{"compound": "Ba2Ag5Sn3", "space_group": "P4mm, tetragonal", "system": "(113) slab", "method": "r2SCAN+rVV10", "surface formation energy [J/m^2]": 0.83}
{"compound": "PrMoO4Br", "space_group": "C2/m, monoclinic", "system": "(100) slab", "method": "r2SCAN", "r2SCAN molecular adsorption energy of H2 [eV]": -0.15}
{"compound": "Ga5As3Te3", "space_group": "Pmm2", "method": "r2SCAN", "calculated density [g/cm³]": 5.43, "formation energy with respect to competing phases [meV per atom]": 19, "cohesive energy Ec [eV atom⁻¹]": 3.10, "D(EF) [per eV per atom]": 0.01}
{"compound": "Mn2NF", "space_group": "Cm, monoclinic", "method": "r2SCAN", "net magnetization [μB per atom]": 0.00}
{"compound": "NiZr4O3(PO4)(P2O7)3", "space_group": "P1, triclinic", "system": "(100) slab", "method": "r2SCAN", "surface formation energy [J/m^2]": 0.79}
{"compound": "Cu8Pt(BC4N4)7(CN)4", "space_group": "P-42m, tetragonal", "method": "r2SCAN", "remark": "the magnetic order is undecided", "largest atom-resolved magnetic moment [μ_B]": 0.15, "magnetic polarization J [T]": 0.01, "abs((N_↑ − N_↓)/(N_↑ + N_↓)) at EF [%]": 60, "energy gain of the FM state over the most stable alternative spin configuration [meV per magnetic atom]": 1}
{"compound": "Cu4CdZnSn2S8", "space_group": "P-42m, tetragonal", "method": "r2SCAN", "calculated density [g/cm³]": 4.69, "formation energy with respect to competing phases [meV per atom]": 10, "cohesive energy Ec [eV atom⁻¹]": 3.55}
{"compound": "La3NbO7", "space_group": "Cmcm", "system": "neutral La vacancy", "method": "r2SCAN", "change in net magnetic moment per vacancy [μ_B]": 1}
{"compound": "cubic germanium(II) telluride", "space_group": "Fm-3m, cubic", "method": "r2SCAN", "atomic volume [Å3/atom]": 26.7, "measured": "volume = 27.16 Å³/atom (diffraction)"}
{"compound": "α-niobium hemicarbide", "space_group": "Pnma, orthorhombic", "system": "(001) slab", "method": "r2SCAN", "surface formation energy [J/m^2]": 3.21}
{"compound": "Zn2AlO2N", "space_group": "Cmc21, orthorhombic", "method": "r2SCAN", "heat of formation [eV atom⁻¹]": -1.67}
{"compound": "Ag2CdSiTeSe3", "space_group": "Cm, monoclinic", "system": "neutral V_Te", "method": "r2SCAN+rVV10", "change in net magnetic moment per vacancy [μ_B]": 0.00}
{"compound": "eta-MgZn2", "method": "r2SCAN", "lowest antisite pair formation energy [eV]": 1.13}
{"compound": "FeBe3", "space_group": "Pm-3m, cubic", "method": "r2SCAN", "calculated density [g/cm³]": 4.03, "formation energy with respect to competing phases [meV per atom]": 12, "cohesive energy Ec [eV atom⁻¹]": 4.18, "D(EF) [per eV per atom]": 0.19}
{"compound": "Al10Si2O19", "space_group": "Cmc21, orthorhombic", "method": "HSE06", "atomic volume [Å3/atom]": 10.8}
{"compound": "Tc5Si3", "space_group": "I4/mcm, tetragonal", "system": "(211) slab", "method": "r2SCAN", "surface formation energy [J/m^2]": 2.32}